Computed values

SrMgSb (space group I4/mmm) was studied in HSE (remark: without LO-TO splitting), where its highest-frequency Γ mode without LO–TO splitting equals 228 cm⁻¹.
Experiment gives NiS2 (Pa-3) a volume of 15.24 Å³/atom (135 K, diffraction). Within rVV10, trigonal NiS2 (space group P-3m1) is found to have a V/N of 16 Å^3/atom.
Within GGA-PBEsol, cubic AlSr (space group Pm-3m) (remark: doubtful) is found to have an electronic density of states near the Fermi level (within about 0.2 eV) of 0.622 states/eV per atom and an average Fermi velocity of 6.414 10⁵ m/s.
CoAl3 (space group P63/mmc) was studied in r2SCAN+rVV10, where its V/N equals 14 Å^3/atom.
Measurements on NaHSe (II, R-3m) find a formation enthalpy of -27.8 kcal/mol. NaHSe (space group R3m) was studied in RPA@r2SCAN (remark: doubtful: it includes the strain energy of another functional's geometry), where its ΔEf equals -0.7 eV per atom.
trigonal SnHfSe2Te2 (space group P3m1) was studied in vdW-DF3-opt2, where its electronic density of states near the Fermi level (within about 0.2 eV) equals 0.255 states/eV per atom.
tetragonal Cu3Sb (space group I4/mmm) was studied in MS-PBEl, where its calculated bandgap energy equals 0.0 eV.
Mg2Sc2Co (space group I4/mmm) was studied in PBEsol+SOC, where its electronic density of states near the Fermi level (within about 0.4 eV) equals 0.640 states/eV per atom, its largest local magnetic moment (spin contribution) equals 0.790 μ_B and its maximum absolute m_orb over all atomic sites equals 0.042 μ_B.